Calculated properties

Crystal; Symmetry; System; experiment; Functional; Remark; Result
CaAuZn2Ge; I4mm; neutral Zn vacancy, 25-atom cell, from the pure elements; -; HSE; doubtful: it includes the strain energy of another functional's geometry; formation energy E_f 1.34 eV
Ca2Zn3GaGe4; C222; Bi substituting for Ge (site 1 of 3), 1 in 12; -; HSE; -; near-Fermi-level density of states (DOS, window half-width ≈ 0.4 eV) 0.179 states/eV per atom
Cd2Zn3S4Se; Imm2; (100) surface, 7.9 Å film; -; HISS; -; calculated energy band gap 3.32 eV
BaAuSn; P63/mmc; -; -; GGA-PBEsol; -; incompressibility 47 GPa
Hf2InTe4; P2/m; neutral Te vacancy (5-fold site), 28-atom cell, from the pure elements; -; PET-OMAD-S (machine-learned potential); -; formation energy E_f 2.23 eV
In4GaAl2As7; R3m, #160; neutral As vacancy (site 2 of 7), 42-atom host supercell; -; MS-B86bl; -; calculated occupied-unoccupied gap 0.000 eV
TiSn2S6; P-31m, #162; -; -; rev-vdW-DF2; doubtful: the cell and its end members may not have kept one structure; excess enthalpy over a mechanical mixture of P-3m1 SnS2 and P-3m1 TiS2 82.91 meV atom⁻¹
Ba5Zn4Ga; P4/mmm, #123; (1 1 0) face, 11.3 Å thick film; -; GGA-PBEsol; -; calculated energy band gap 0.00 eV
In2AsSb; I-42d; -; -; HSE; -; ΔEf -0.29 eV per atom
BaNiCu2; R-3m; -; -; GGA-PBEsol; -; ΔEf 0.01 eV per atom
MgHg2SSe2; Cmc21, #36; (1 0 0) face, 12.7 Å thick film; -; LDA; -; ionization potential (IP) 5.94 eV
CuTiGe; P63mc, #186; neutral Cu-on-Ge antisite, 36-atom host supercell; -; HSE; -; near-Fermi-level density of states (DOS, window half-width ≈ 0.4 eV) 0.305 states/eV per atom
Ag8SbAs2; C2/m, #12; -; -; LDA; -; near-Fermi-level density of states (DOS, window half-width ≈ 0.4 eV) 0.258 states/eV per atom
CsCdAs; -; (100) slab, ~9 Å thick, indexed on the ordered crystal's axes, outermost As replaced by Sb; -; LDA; -; ionization potential (IP) 2.84 eV
Ti3RhZn2; P4mm, #99; neutral C interstitial defect, 24-atom supercell, elemental reference states; -; HSE; doubtful: it includes the strain energy of another functional's geometry; formation energy E_f -0.07 eV
half-Heusler TaCoSn; -; -; -; PBEsol+DMFT; -; "largest screened d-shell local moment in the paramagnetic phase 0.011 μB; max. instantaneous d moment 1.378 μB"
Bi; P63/mmc; -; Bi (R-3m): volume 35.39 Å³/atom (diffraction); r²SCAN; -; volume per atom 45.0 A^3/atom
Lu3Ni2PdPb3; P-62m, #189; -; -; r²SCAN; -; "near-Fermi-level density of states (DOS, window half-width ≈ 0.4 eV) 0.427 states/eV per atom; excess enthalpy over a mechanical mixture of P-62m LuNiPb and P-62m LuPdPb 27.99 meV atom⁻¹"
Pd6NiAl2; -; (001) slab, film thickness ca. 12 Å, Miller indices {110} in the underlying tetragonal lattice, Mg substitution at the outermost Al positions; -; r²SCAN; -; total magnetic moment per atom 0.14 μB/atom
InBr2; Pnna, #52; (0 0 1) face, 5.2 Å thick film; -; HSE; -; EA 3.19 eV
Mg5Rh4Ga2; P-1, #2; neutral Ga vacancy, 33-atom supercell, elemental reference states; -; GGA-PBEsol; -; formation energy E_f 2.90 eV
TiNb2Ge6; C222, #21; (0 0 1) face, 13.5 Å thick film; -; r²SCAN; -; specific surface energy 1.95 J m⁻²
Pt2Cu3Al2; R3m, #160; -; -; EAM (force field); doubtful: it relaxed to a cell whose proportions differ from the given one's by over 8%; incompressibility 131 GPa
SnGeSi3; R-3m, #166; Sb dopant on a Sn site, sublattice concentration 1/6; -; r²SCAN; -; ΔE_sub 0.61 eV